Simulation summary

Calculations on Cs2GeF2Cl4 (I4/mmm, no. 139) (+3% biaxial strain in the (001) plane) with SevenNet-l3i5 (machine-learned potential) yield an energy relative to the unstrained cell of 1.321 meV/atom and a mean in-plane stress, positive in tension of 0.223 GPa. With GAM, we obtain for SiGe (R3) (at 7.5 GPa) a volume of 18.5 Å³/atom. Calculations on MgK2ZnH6 (Fm-3m) with B3LYP yield a Poisson's ratio (Hill average) of 0.263, a longitudinal speed of sound in a polycrystal of 5.448 km/s, a transverse speed of sound in a polycrystal of 3.089 km/s and an elastic Debye temperature of 442.2 K. Calculations on MgRbAsBrCl5 (P1, no. 1) with PBEsol yield a bulk modulus of 17 GPa. Calculations on Cu4Zn2SiGeSe5S3 (P1) with PBEsol yield a longitudinal speed of sound in a polycrystal of 4.822 km/s, a transverse speed of sound in a polycrystal of 2.498 km/s and an elastic Debye temperature of 307.9 K. Calculations on Ru3NbB (Pm-3m, no. 221) with r2SCAN yield a density of 10.19 g/cm³, a mean distance to the nearest neighbour of 2.192 Å, a lattice constant a of 4.048 Å and a mean distance from the Nb site to its 12 nearest neighbours of 2.862 Å. Calculations on ordered MgTe0.2Se0.8 (Immm, no. 71) with MACE-MPA-0 (machine-learned potential) yield a volume of 22.0 Å³/atom. Calculations on NiCu2SiO4 (P2/m, no. 10) (+1.6% uniaxial strain along [001], other dimensions held) with PBE0 yield a lowest optical phonon at the zone centre (negative if imaginary) of 109.0 cm⁻¹. Calculations on RuIrNiAl3 (P4mm) with PBEsol (remark: without LO-TO splitting) yield a top optical phonon of 409 cm-1. With HSE06, we obtain for rock-salt TiC (Fm-3m) (-1.5% uniaxial strain along [001]) a density of states within about 0.2 eV of the Fermi level of 0.096 states/eV per atom, an energy relative to the unstrained cell of 3.533 meV/atom and a uniaxial stress, positive in tension of -8.001 GPa. With r2SCAN+D3(BJ)-ATM, we obtain for NaB2NbO6 (R-3, no. 148) (remark: doubtful) a mean electron mass of 1.45 m_e. With MACE-MPA-0 (machine-learned potential), we obtain for Ag2Cu3Sr (Imm2, no. 44) an energy of formation of 0.02 eV/atom. With HSE06, we obtain for Tl2SCl6 (Immm, no. 71) an energy of formation of -0.53 eV/atom. Calculations on WVNbTi (F-43m, no. 216) (at 6 GPa) with r2SCAN yield a volume of 15.4 Å³/atom. With r2SCAN+D4, we obtain for Mg2SrTeO6 (R-3, no. 148) (at 10 GPa) a lowest optical phonon at the zone centre (negative if imaginary) of 101.1 cm⁻¹, a mean electronic relative permittivity of 3.163, a long-wavelength refractive index (mean over directions) of 1.778 and a birefringence (extraordinary less ordinary index) of 0.036. Calculations on YZn2AlSi (Imm2) with PET-OMat-S (machine-learned potential) yield an energy of formation of -0.41 eV/atom. Calculations on zircon-type GdAsO4 (+3.38% shear strain between [110] and [001]) with HSE06 (remark: without LO-TO splitting) yield a top optical phonon of 896 cm-1. Measurements on unstrained GdAsO4 (I41/amd) find a highest zone-centre phonon of 887 cm⁻¹ (polarised Raman). Calculations on GaBiAg2Se4 (I-4, no. 82) with r2SCAN (remark: without LO-TO splitting) yield a top optical phonon of 223 cm-1. With WC, we obtain for CrTi2 (Cmcm, no. 63) a calculated band gap of 0.00 eV. Calculations on NiIrSi4 (R-3m, no. 166) with PBEsol yield an energy of formation of -0.51 eV/atom. With r2SCAN, we obtain for TaCuO3 (R-3c, no. 167) an energy of formation of -2.23 eV/atom. Calculations on In3Co4Ge (Pmmm, no. 47) with r2SCAN yield a density of 9.487 g/cm³, a mean distance to the nearest neighbour of 2.555 Å, a lattice constant a of 3.054 Å, a lattice constant b of 4.325 Å, a lattice constant c of 8.651 Å and a mean distance from In to its 14 nearest neighbours of 2.850 Å. Calculations on B19 RhMo (+1.5% shear strain between [100] and [001]) with PBEsol yield a density of states within about 0.2 eV of the Fermi level of 0.763 states/eV per atom, a mean Fermi velocity of 5.103 10⁵ m/s, an energy relative to the unstrained cell of 1.322 meV/atom and a shear stress of 2.007 GPa. Calculations on TaRu2ZrN4 (P2/m, no. 10) with PBEsol yield an elastic Debye temperature of 578.8 K. With r2SCAN, we obtain for Cu2ZnCoMg2 (C2/m, no. 12) a mean distance from Zn to its 6 nearest neighbours of 2.434 Å and a mean distance from Cu to its 6 nearest neighbours of 2.462 Å. With MS-PBEl, we obtain for VTiHf2N (P4/mmm, no. 123) (on the lattice of Hf2TiTaN) a calculated band gap of 0.00 eV. Calculations on LiO8 (Cm) with PBEsol yield a density of states within about 0.2 eV of the Fermi level of 0.282 states/eV per atom. With PBEsol, we obtain for Fe4LaSr3C4 (I4mm, no. 107) an energy of formation of -0.15 eV/atom. With rSCAN, we obtain for B1 CsF (+1.6% uniaxial strain along [001]) a mean electron mass of 0.42 m_e. With PBEsol, we obtain for Cu3AgIn (Cm) (at 20 GPa) a density of states within about 0.2 eV of the Fermi level of 0.257 states/eV per atom. Calculations on BaSrSn2Se6 (Amm2) with PBEsol+D3(BJ) yield a volume of 25.0 Å³/atom. With LDA, we obtain for 1T-ZrTe2 (P-3m1) a volume of 28.2 Å³/atom.